Within DFT-PBEsol, HfMnSe4 (C2/m, #12) is found to have a magnetic moment of 0.51 μ_B/atom. Co8Sn (I4/mmm) (spins ferromagnetic) was studied in DFT-PBEsol, where its magnetic moment equals 1.24 μ_B/atom. Mn2Co4AlSn (R-3m) (on the lattice of Mn2Co4AlGe) was studied in DFT-r2SCAN, where its magnetic moment equals 1.14 μ_B/atom. Within v2-sregTM, Co4PtPd2Ni3 (P4mm, #99) (at 15 GPa) is found to have a magnetic moment of 0.99 μ_B/atom. Co5Ni (Cmmm, #65) (+1.6% uniaxial strain along [100]) was studied in DFT-r2SCAN, where its magnetic moment equals 1.67 μ_B/atom. Within OFR2, W3CoNi4 (P4/mmm, #123) is found to have a magnetic moment of 0.29 μ_B/atom. Within HISS, MnB (Cmcm) (+3% biaxial strain in the (001) plane, other dimensions held) is found to have a magnetic moment of 1.45 μ_B/atom. In the lab, unstrained MnB (Cmcm) shows a saturation moment per atom of 0.77 μB (10 K, vibrating-sample magnetometry). Within DFT-HSE06, CoPt7 (Fm-3m, #225) (+1% biaxial strain in the (001) plane) (remark: doubtful) is found to have a magnetic moment of 0.62 μ_B/atom. Within DFT-r2SCAN, CrRh3 (Pm-3m, #221) (+1.2% uniaxial strain along [111]) is found to have a magnetic moment of 0.43 μ_B/atom. KGdTe2 (R-3m) (+1.5% uniaxial strain along [1-100]) was studied in DFT-PBEsol, where its magnetic moment equals 1.75 μ_B/atom. Ti3VS6 (R-3) was studied in PBEsol+SOC, where its magnetic moment equals 0.18 μ_B/atom. Within r2SCAN+rVV10, B2 MnNi (Pm-3m, #221) is found to have a magnetic moment of 0.00 μ_B/atom. neptunium trichloride (NpCl3) (P63/m, #176) was studied in WC+SOC, where its magnetic moment equals 0.93 μ_B/atom. Within DFT-PBEsol, Fe5Si (P-62m, #189) (on the lattice of Ni5Si) is found to have a magnetic moment of 0.74 μ_B/atom. CoPt3Ni4 (Imm2, #44) (+2% biaxial strain in the (100) plane) was studied in LDA (VWN), where its magnetic moment equals 0.69 μ_B/atom. Co4Sn (R-3m, #166) was studied in TM, where its magnetic moment equals 1.31 μ_B/atom.